Computed values

According to DFT-PBEsol, MoNi2 (space group No. 191) has a D(E) averaged from about 0.2 eV below to about 0.2 eV above EF of 0.886 states/eV per atom and an average electron speed at the Fermi level of 3.938 10⁵ m/s.
At the mTASK level, vacancy-ordered double perovskite Rb2SeBr6 (space group No. 225) (at p = 2 GPa) shows an average electron effective mass of 0.43 m0.
According to MACE-MPA-0 (machine-learned potential), Sc5AsS4 (space group No. 71) has a formation energy from the elements of -1.78 eV/atom.
At the DFT-HSE06 level, B2 PdAl (space group No. 221) shows a compression modulus of 166 GPa.
According to PBEsol+DMFT, Fe4Ga3Si (space group No. 229) has a largest long-lived d-shell local moment in the paramagnetic state of 0.579 μB, a maximum equal-time d-shell moment of 1.796 μB and a mass enhancement m*/m of 1.718.
At the MACE-MPA-0 (machine-learned potential) level, Hf5TaAlC3 (space group No. 156) shows a minimum optical phonon frequency ω_min at the Γ point (imaginary modes negative) of -52.17 1/cm.
At the WC level, GaInAl2N4 (space group No. 12) (ε_[001] = +1.5%, uniaxial) shows a calculated smallest direct gap of 2.236 eV.
According to optPBE-vdW, K3AsP2 (space group No. 15) (ε_[100] = +0.8%, uniaxial) has a calculated E_gap of 0.63 eV.
According to DFT (LDA), monoclinic Ga2S3 (space group No. 9) (sheared by +2.25% between the [001] and [010] axes) has a hole eff. mass (directional harmonic avg.) of 0.773 m0.
According to DFT-HSE06, TaW2BC (space group Pmc21) has a D(E) averaged from about 0.2 eV below to about 0.2 eV above EF of 0.396 states/eV per atom.
According to DFT-PBEsol, MgV2O6 (space group C2/m) has a density ρ of 3.118 g/cm3, an average nearest-neighbor distance of 1.737 Å, an a of 9.866 Å, a length of lattice vector b of 3.463 Å, a unit-cell edge length c of 6.998 Å and a conventional unit cell angle β of 98.18 deg. In experiments on it, a = 9.279, b = 3.502, c = 6.731 Å (powder, X-ray diffraction, on the paper's own axes).
According to MACE-MPA-0 (machine-learned potential), TaNb2W4Cu (space group R-3m) has a compression modulus of 257 GPa.
At the DFT-r2SCAN level, SiO2 (space group P6322) (-3% uniaxial strain along [1-100], other dimensions held) shows a calculated E_gap of 6.21 eV. In the lab, unstrained SiO2 (phase not stated) shows a band gap of 9.0 eV (indirect).
According to DFT-PBEsol, ScMoN2 (space group No. 25) has a formation energy from the elements of -1.14 eV/atom.
According to DFT-HSE06, MnFe2Co4Pt2 (space group No. 156) ((0001) biaxial strain, ε = -1%) (remark: doubtful: the cells may be in different spin or electronic states, so their differences needn't come from the stated change) has a D(E) averaged from about 0.2 eV below to about 0.2 eV above EF of 0.314 states/eV per atom, an electron spin polarization in an energy window around EF of -23.49 % and a max. atomic spin moment ms of 3.639 μB.
According to HLE16, SrCaNi4F12 (space group No. 12) has a max. atomic spin moment ms of 1.637 μB.
At the MACE-MPA-0 (machine-learned potential) level, SrCaHf2O6 (space group I-42m) shows a minimum optical phonon frequency ω_min at the Γ point (imaginary modes negative) of -127.3 1/cm.
According to DFT-PBEsol, RhCo4Ni (space group No. 156) (remark: doubtful) has a magnetocrystalline anisotropy energy (MAE, easy axis positive) of 0.048 meV atom⁻¹ and a magnetocrystalline anisotropy energy per unit volume (positive values favor an easy axis) of 0.700 MJ/m³.
According to DFT-HSE06, CoPdNi2Si4 (space group No. 6) ((001) biaxial strain, ε = +1.5%) has a calculated E_gap of 0.00 eV.
At the MACE-MPA-0 (machine-learned potential) level, Mn2FePtCo2 (space group No. 99) shows a formation energy from the elements of -0.09 eV/atom.
According to optPBE-vdW, Rh2Ni (space group C2/m) has a D(E) averaged from about 0.2 eV below to about 0.2 eV above EF of 1.607 states/eV per atom, an electron spin polarization in an energy window around EF of -15.46 % and a max. atomic spin moment ms of 0.539 μB.
According to SevenNet-l3i5 (machine-learned potential), TiPdAu (space group No. 107) (ε_[110] = -2%, uniaxial) has a strain-induced change in total energy of 3.180 meV atom⁻¹ and a uniaxial stress σ (positive in tension) of -3.167 GPa.
According to PET-OMat-S (machine-learned potential), Ti3Mo2Cu (space group No. 123) has a formation energy from the elements of -0.10 eV/atom.
According to SevenNet-0 (machine-learned potential), BaSrZrTaO6 (space group No. 129) has a maximum zone-centre phonon frequency ω_max of the modelled cell of 690.7 1/cm and a ΔE relative to the F-43m configuration of -2.977 meV atom⁻¹.